DFT results

* CdMg2SeTe2 (C222, No. 21): GGA-PBEsol calculated smallest direct gap 0.815 eV
* LaO6Ra2Sb (R-3, No. 148): HSE calculated band gap 5.6 eV
* TiNbRu4Al2 (P4/mmm): GGA-PBEsol elastic constant C33 386.1 GPa, elastic constant C44 109.8 GPa, Poisson's ratio (Hill average) 0.299, longitudinal speed of sound in a polycrystal 6.588 km/s, transverse speed of sound in a polycrystal 3.525 km/s, elastic Debye temperature 486.2 K
* AlC3NSn3 (Pm, No. 6): HSE lowest optical phonon at the zone centre (negative if imaginary) 104.3 cm⁻¹
* ordered Mg2Pd3Sb0.5As0.5 (C2/m, No. 12): r²SCAN density of states within about 0.4 eV of the Fermi level 0.330 states/eV per atom, highest zone-centre vibration of the computed cell 284.4 cm⁻¹, energy of mixing from Mg2Pd3Sb and Mg2Pd3As in the P-3m1 structure 0.814 meV/atom
* AlGaNP (P3m1, No. 156): GGA-PBEsol energy of formation -0.4 eV/atom
* Ru2Ta (I4/mmm, No. 139): r2SCAN+SOC density of states within about 0.2 eV of the Fermi level 0.762 states/eV per atom, mean Fermi velocity 4.128 10⁵ m/s
* ordered LiCaBr1.5Cl1.5 (P1, No. 1): HSE calculated band gap 6.0 eV
* 33R-silicon carbide, +1.5% biaxial strain in the (0001) plane: HSE calculated band gap 2.8 eV; vs experimental value: unstrained SiC (33R, R3m): band gap 3.0 eV
* Cd4S3Te (Cm): r2SCAN+rVV10 mean electron mass 0.13 m_e
* KLuTe2 (R-3m, No. 166): HSE (remark: doubtful: it includes the strain energy of another functional's geometry) energy of formation -1.5 eV/atom
* AgPPd (F-43m, No. 216): MACE-MPA-0 (machine-learned potential) lowest optical phonon at the zone centre (negative if imaginary) 99.35 cm⁻¹
* ordered Ge0.4Sn0.6S1.4Se0.6 (P3m1, No. 156): rVV10 bulk modulus 37 GPa
* ordered In0.8Ga0.2As (I-4, No. 82): MACE-MPA-0 (machine-learned potential) (remark: without LO-TO splitting) top optical phonon 229 cm-1; vs experimental value: In0.8Ga0.2As (alloy, F-43m): highest zone-centre phonon 250 cm⁻¹ (far-infrared reflectivity)
* LuIn2Ga2N5 (Imm2): LDA mean electron mass 0.13 m_e
* magnesite (magnesium carbonate) (R-3c, No. 167), at 15 GPa: GGA-PBEsol bulk modulus 181 GPa; vs experimental value: MgCO3 (R-3c) at ambient pressure: bulk modulus 117 GPa